First-principles data

When PbCoFeCr (F4̄3m) is calculated with PET-OMat-S (machine-learned potential), the ΔH_f is 0.52 eV per atom.
We ran r2SCAN0 on ZnCdSe₂ (P4̄m2) (+2% biaxial strain in the (001) plane, other dimensions held) and found that its theoretical E_gap is 2.64 eV. In the lab, unstrained ZnCdSe2 (alloy, F-43m) shows a band gap of 2.1 eV (experimental value quoted from Adachi's 2009 compilation).
We ran GGA-PBEsol on RuHfY₄ (P4/mmm) and found that its C33 is 50.81 GPa, its C44 is 23.03 GPa, its direction-averaged ω_p is 3.145 eV, its in-plane Drude plasma frequency is 3.154 eV, its intraband plasma energy for polarisation parallel to the c axis is 3.129 eV and its (ρλ)_avg over directions is 15.19 10⁻¹⁶ Ω m².
When RbH₂PO₃S (Cm) is calculated with r2SCAN50, the theoretical smallest direct gap is 8.695 eV.
When Lu₂YF₃Br₆ (C2/m) is calculated with M06-SX, the theoretical E_gap is 5.30 eV.
We ran DD-r2SCANH on Cd3ZnSe4 (P-43m) (at 10 GPa) and found that its theoretical smallest direct gap is 2.428 eV.
When TiNbC (R3m) is calculated with GGA-PBEsol, the average volume per atom is 13.3 Å³ per atom.
When AlGa₂InSb₄ (P4̄2m) (-1% biaxial strain in the (001) plane) is calculated with GGA-PBEsol (remark: without LO-TO splitting), the top zone-centre optical mode is 313 cm^-1.
When Hf3Zr3AuSn (R3) is calculated with GGA-PBEsol, the theoretical E_gap is 0.00 eV.
When open-framework Si (Si24) (Cmcm) (-0.5% biaxial strain in the (010) plane) is calculated with HSE06, the first-shell Si bond distance (max.) is 2.371 Å and the out-of-plane strain ε_⊥ for the (010) orientation is 0.201 %.
When Nb2CuSn (P4/mmm) is calculated with SevenNet-l3i5 (machine-learned potential), the average volume per atom is 17.2 Å³ per atom.
We ran HSE06 on Zn4SeTe3 (R3m) and found that its theoretical smallest direct gap is 1.571 eV and its directionally averaged hole effective mass (harmonic mean) is 0.255 m0.
When IrGe (P4/nmm) (on the lattice of NiGe) is calculated with GGA-PBEsol, the ρ_0λ within the basal plane is 6.290 10⁻¹⁶ Ω m² and the c-axis resistivity–mean free path product is 10.11 10⁻¹⁶ Ω m².
We ran GGA-PBEsol on AlAg₂BS₄ (I4̄) and found that its Debye temperature from elastic constants is 298.9 K.
When AlB2-type Zn₂Sc (-3% biaxial strain in the (0001) plane) is calculated with PET-OMat-S (machine-learned potential) (remark: without LO-TO splitting), the top zone-centre optical mode is 244 cm^-1.
When HfCo₂Si₂ (I4/mmm) (at 4 GPa) is calculated with GGA-PBEsol (remark: without LO-TO splitting), the top zone-centre optical mode is 554 cm^-1.
When Te (P3₁21) (-1% uniaxial strain along [0001]) is calculated with PBEsol+D3(BJ) (remark: doubtful: it relaxed to a cell whose proportions differ from the given one's by over 8%), the energy relative to the unstrained structure is 0.557 meV per atom and the axial stress under uniaxial loading (tensile positive) is -0.567 GPa.
We ran SCAN on GaZn₂YMg (I4̄m2) (on the lattice of MgYZn2Pb) and found that its near-Fermi-level density of states (DOS, window half-width ≈ 0.2 eV) is 0.475 states/eV per atom.
We ran r2SCAN+SOC on In₃SbTe₂ (Immm) (at 1.5 GPa) and found that its average volume per atom is 28.6 Å³ per atom.
We ran PET-MAD-S 1.6 (machine-learned potential) on PbAg₂Cl₄ (C2/m) and found that its ΔH_f is -0.95 eV per atom.
We ran GGA-PBEsol on GaCdAsTe (R3m) and found that its frequency of the lowest Γ-point optical mode (negative values denote imaginary frequencies) is 35.50 cm^-1.
We ran r²SCAN on In₂SeCl₄ (I4/mmm) and found that its average volume per atom is 31.1 Å³ per atom.
We ran r²SCAN on MgZn5Te6 (P3m1) and found that its lattice constant a is 4.356 Å, its lattice parameter c is 21.48 Å, its density ρ is 5.256 g/cm^3 and its mean distance to the closest neighbouring atom is 2.657 Å.
When ThCdNAs (R-3m) is calculated with LDA (remark: doubtful: it includes the strain energy of another functional's geometry), the ΔH_f is -1.17 eV per atom.